formula; symmetry; case; functional; result; experiment
ScV2O6; P1; -; r2SCAN+U; "G 45 GPa; tensile modulus 115 GPa"; -
MgCrTi(PO4)3; R3c; ion: H, by: interstitial, directions: 3; a search for hops corrected in HSE06 (with a learned potential, which alone relaxed some or all structures); HSE06 hydrogen interstitial migration energy for three-dimensional diffusion 0.998 eV; -
LiVSiO4; Pnma; -; r2SCAN+U; ΔHf -2.77 eV atom⁻¹; -
SmNiIr; Imma; -; r2SCAN; "D_calc 13.18 g cm⁻³; signed distance to the hull of all other phases (positive above) -23 meV per atom; DOS(EF) 0.75 per eV per atom"; -
Sr3CaO4; Pm-3m; -; PBE0; "electronic contribution to the dielectric constant 3.36; min. optical phonon freq. (Γ point) 94 cm-1; wavenumber of the highest vibrational mode at the Brillouin zone center with TO–LO splitting 500 cm-1"; -
Pd4S; P-421c; -; r2SCAN; average volume per atom 14.9 A^3/atom; -
La11Rh4Ga9; Cmmm; -; r2SCAN; total magnetic moment per atom 0.00 Bohr magnetons per atom; -
spinel CdAl2Se4; -; -; HSE06; theoretical Eg 2.48 eV; CdAl2Se4 (I-4): optical gap 2.95 eV (assuming a direct transition, at room temperature, by optical transmittance and reflectance, on a single crystal)
VIr2Al8; Immm; -; r2SCAN; total magnetic moment per atom 0.00 Bohr magnetons per atom; -
β-TeO3; -; -; derived from HSE06, and from the study of self-trapping (r2SCAN+rVV10, with the carrier's self-interaction removed), with any spin-orbit correction; theoretical conduction band minimum relative to the small hole polaron level, with any spin-orbit correction to Eg 1.59 eV; -
YRh3B2; P6/mmm; -; r2SCAN; "G 114 GPa; tensile modulus 293 GPa"; -
Sb3AsTe6; P21/m; -; r2SCAN; "D_calc 5.67 g cm⁻³; signed distance to the hull of all other phases (positive above) 31 meV per atom; E_coh 2.48 eV atom⁻¹"; -
Sc5SiS4; I4/m; V_S^{0}, μ_S at the S-rich limit; r2SCAN; formation enthalpy 4.48 eV; -
Ca7ScF16; Fm-3m; -; PBE0; theoretical Eg 2.46 eV; -
Pr2Ni2Cd; Cmmm; -; r2SCAN; "D_calc 7.60 g cm⁻³; signed distance to the hull of all other phases (positive above) -19 meV per atom; DOS(EF) 0.69 per eV per atom"; -
Ti2Nb3Mo4(0001) surface; P-3m1; -; r2SCAN; surface energy 2.41 J m⁻²; -